formula	symmetry	system	experiment	functional	remark	highest zone-center phonon frequency [cm-1]
CsCl-type ScCd	-	-	-	PET-OMat-S (machine-learned potential)	without LO-TO splitting	166
Pb2CGe	P-4m2	-	-	PET-OMAD-S (machine-learned potential)	without LO-TO splitting	420
ordered Hf0.25Ti0.75O2	P-42m	on the lattice of HfZr3O8	-	PBEsol	without LO-TO splitting	699
ordered Hf0.5Zr0.5I4	P2	-	-	PET-MAD-S 1.6+D3(BJ) (machine-learned potential)	without LO-TO splitting	222
PtRu2CoSi4	Pm	-	-	SevenNet-0 (machine-learned potential)	without LO-TO splitting	368
rutile titanium dioxide	-	-	highest zone-centre phonon = 826 cm⁻¹ (rutile, B2g, highest Raman-active mode)	PBEsol	without LO-TO splitting	794
WCuAl4	Cmme	-	-	EAM (force field)	doubtful: it relaxed to a cell whose proportions differ from the given one's by over 8%; without LO-TO splitting	280
Na3CuI4	R-3m	-	-	PET-OMat-S (machine-learned potential)	without LO-TO splitting	179
Ba3HfSn2O9	P4/mmm	-	-	SevenNet-l3i5 (machine-learned potential)	without LO-TO splitting	682
NaInCu2O4	Amm2	-	-	MACE-MPA-0 (machine-learned potential)	without LO-TO splitting	603
Co2ZrSi2	I4/mmm	-1.5% uniaxial strain along [110]	-	SevenNet-0 (machine-learned potential)	without LO-TO splitting	452
Ga2AlC2	I4/mmm	-	-	MACE-MPA-0 (machine-learned potential)	doubtful: it relaxed to a cell whose proportions differ from the given one's by over 8%; without LO-TO splitting	778
rock-salt AgBr	Fm-3m	-0.5% biaxial strain in the (111) plane	unstrained AgBr (Fm-3m): highest zone-centre phonon = 79 cm⁻¹ (290 K, far-infrared reflection)	r²SCAN	without LO-TO splitting	85
In2Ga2Al3P7	I-4m2	-	-	SevenNet-l3i5 (machine-learned potential)	without LO-TO splitting	412
Sc2Ru3Cu3C2	P4mm	-	-	PET-MAD-S 1.6 (machine-learned potential)	without LO-TO splitting	705
ScCu2GaO4	P-3m1	-	-	PBE	without LO-TO splitting	713
Ti3W3Al2C4	P3m1	-	-	PET-OMat-S (machine-learned potential)	without LO-TO splitting	656
Fe2Co2PtNi	Amm2	-	-	MACE-MPA-0 (machine-learned potential)	without LO-TO splitting	264
ScNbC2	P4/mmm	-	-	PBE	without LO-TO splitting	604
InAlO3	R32	-	-	revPBE+D3(BJ)	without LO-TO splitting	679
gamma-silicon nitride	-	+1% biaxial strain in the (001) plane, other dimensions held	unstrained Si3N4 (P63/m): highest zone-centre phonon = 1047 cm⁻¹ (Raman)	PBE	without LO-TO splitting	910
RbBr (rubidium bromide)	Pm-3m	+6.75% shear strain between [001] and [110]	RbBr (Fm-3m): highest zone-centre phonon = 88 cm⁻¹ (film, far-infrared transmission)	PBEsol	without LO-TO splitting	94
ordered Hf0.5Zr0.5GeN2	Pmm2	-	-	MACE-MPA-0 (machine-learned potential)	without LO-TO splitting	476
Co3Pt2Ni3	P-4m2	-	-	EAM (force field)	without LO-TO splitting	283